DFT results

AsSbSTe2 (Cm) was studied in PBEsol, where its V/N equals 26.5 Å³ per atom.
Within PBEsol, rhombohedral GaScO3 (R3m) is found to have a V/N of 11.6 Å³ per atom.
Within PET-OMat-S (machine-learned potential), tetragonal Hf2ReRh (P4/mmm) is found to have a V/N of 17.5 Å³ per atom.
tetragonal Sm2ZnSi (P4/mmm) was studied in SevenNet-0 (machine-learned potential), where its V/N equals 23.3 Å³ per atom.
trigonal In2Ga2NAs3 (P3m1) was studied in PBEsol, where its V/N equals 22.4 Å³ per atom.
Within SevenNet-0 (machine-learned potential), trigonal NbSi2C3 (P3m1) (under 3 GPa) is found to have a V/N of 11.5 Å³ per atom.
Within MACE-MPA-0 (machine-learned potential), tetragonal FePt4Ni4 (I4/mmm) is found to have a V/N of 13.3 Å³ per atom.
trigonal Ti3PtS8 (P-3m1) was studied in rev-vdW-DF2, where its V/N equals 18.9 Å³ per atom.
Within HSE06, tetragonal LaAu6Si2 (P4/mmm) is found to have a V/N of 18.6 Å³ per atom.
As measured, unstrained MgAl2O4 (Fd-3m) has a volume of 9.42 Å³/atom (diffraction). Within PBEsol, magnesium aluminate spinel (uniaxially strained by -0.75% along [111]) is found to have a V/N of 9.5 Å³ per atom.
Within r2SCAN-L, orthorhombic CdHg3Se3Te (Amm2) is found to have a V/N of 31.6 Å³ per atom.
monoclinic Ag2HgSnS2Te2 (C2) was studied in r2SCAN, where its V/N equals 28.9 Å³ per atom.